First-principles data

## MgLaZn2In in I-4m2
PBEsol results
mean atomic volume: 22 Å3/atom

## Cu2Al5 in No. 139
r2SCAN results
mean atomic volume: 14 Å3/atom

## CsMnBr3 in P63/mmc
r2SCAN results
remark: not the ground state
mean atomic volume: 33 Å3/atom
experimental value: volume 32.76 Å³/atom (diffraction)

## Mg6IrPd2 in No. 164
SevenNet-l3i5 (machine-learned potential) results
mean atomic volume: 18 Å3/atom